DFT results

Hf2CoCuSn2 (space group P3m1)
functional: DFT-r2SCAN
volume: 18.2 Å³ per atom

InO(OH) (indium oxide hydroxide) (space group Pmn21)
functional: DFT-r2SCAN
density: 6.12 g/cm³
energy above competing phases: -3 meV/atom
cohesive energy: 4.18 eV/atom
experiment: density = 6.25 g/cm³ (X-ray density)

Ag2MgSiSe4 (space group I-42m)
functional: DFT-r2SCAN
shear modulus: 15 GPa
Young's modulus: 41 GPa

CuCdAlTe3 (space group Cm)
functional: r2SCAN+rVV10
volume: 29.4 Å³ per atom

V2B3 (space group Cmcm), no spin
functional: DFT-r2SCAN
volume: 8.2 Å³ per atom
experiment: V2B3 (Cmcm): volume = 8.41 Å³/atom (diffraction)

Cd2GaBi5 (space group Cm)
functional: DFT-PBEsol
energy of formation: 0.08 eV per atom

ZnIn2GeN4 (space group Pmn21)
functional: the study of doping limits (r2SCAN, against HSE06's band edges)
p-type doping limit above the valence-band top: 1.39 eV
n-type doping limit below the conduction-band bottom: -1.21 eV

LaPd4As2 (2 2 1) surface (space group P42/mnm)
functional: DFT-r2SCAN
surface energy: 1.11 J/m²